Simulation summary

According to HSE06, Cs$_2$TlCl$_6$ [Fm$\bar{3}$m, #225] has a computed band gap E$_g$ of 0.00 eV.
At the r2SCAN level, HfOsSi [Ama2, #40] shows a computed band gap E$_g$ of 0.00 eV.
At the r2SCAN level, CuCrCl$_4$ [P4/mmm, #123] shows a computed band gap E$_g$ of 0.45 eV.
At the r2SCANh level, LaCoO$_3$ [P$\bar{1}$, #2] shows a computed band gap E$_g$ of 1.78 eV. Experiment gives LaCoO3 (rhombohedral distorted perovskite, R-3c) a band gap of 0.6 eV.
According to r2SCAN+U, Rb$_3$K$_3$Fe$_2$F$_{12}$ [Ia$\bar{3}$d, #230] has a computed band gap E$_g$ of 4.07 eV.
According to HSE06, K$_3$O(NO$_3$) [R3m, #160] has a computed band gap E$_g$ of 1.03 eV.
At the r2SCAN level, MnCrAsO$_6$ [P312, #149] shows a computed band gap E$_g$ of 1.45 eV.
According to HSE06, Ba3(BO3)P [R3m] has a computed band gap E$_g$ of 2.37 eV.
At the r2SCAN level, BaIrBiF [P4/nmm, #129] shows a computed band gap E$_g$ of 0.00 eV.
According to DD-r2SCANH with spin-orbit coupling, HfW2O8 [C2/c] has a computed band gap E$_g$ of 5.97 eV.
According to r2SCAN, LaGa$_2$(BO$_3$)$_3$ [P321, #150] has a computed band gap E$_g$ of 4.89 eV.
According to r2SCAN, GdAl2C2 [P-3m1] has a computed band gap E$_g$ of 0.00 eV.
At the HSE06 level, KNaAu$_2$Se$_2$ [P2$_1$/m, #11] shows a computed band gap E$_g$ of 2.87 eV.
At the r2SCAN+rVV10 level, ScGeSe3 [R-3] shows a computed band gap E$_g$ of 1.35 eV.
According to DD-r2SCANH with spin-orbit coupling, Cs$_2$LiAcBr$_6$ [Fm$\bar{3}$m, #225] has a computed band gap E$_g$ of 7.05 eV.
According to HSE06, CsMnSbSe$_3$ [Cmc2$_1$, #36] has a computed band gap E$_g$ of 1.21 eV.